Simulation summary

Crystal	Symmetry	experimental value	Method	Mean atomic volume [Å³/atom]
pyrite-type OsS$_2$	Pa-3, No. 205	volume 14.79 Å³/atom (diffraction)	revPBE	15.3
rutile-type MgH$_2$	-	volume 10.27 Å³/atom (diffraction)	MS2	9.9
Ti2Ag	I4/mmm	-	HSE06+D3	16.1
RbScSe$_2$O$_6$	P6$_3$mc, No. 186	volume 16.57 Å³/atom (298 K, diffraction)	r²SCANh	16.7